Simulation summary

rubidium potassium manganese oxide (Rb4K2Mn2O5) (space group P42/mnm, no. 136) was studied in PBE+U, where its V/N equals 23.7 Å^3/atom.
Experiment gives InP (P63mc) a band gap of 1.42 eV (nanostructure, 300 K, photoluminescence). wurtzite indium phosphide (space group P63mc, no. 186) (uniaxial strain ∥ [0001]: +2.4%) was studied in PBE0@PBE, where its calculated lowest direct band-gap energy E_dir equals 1.818 eV.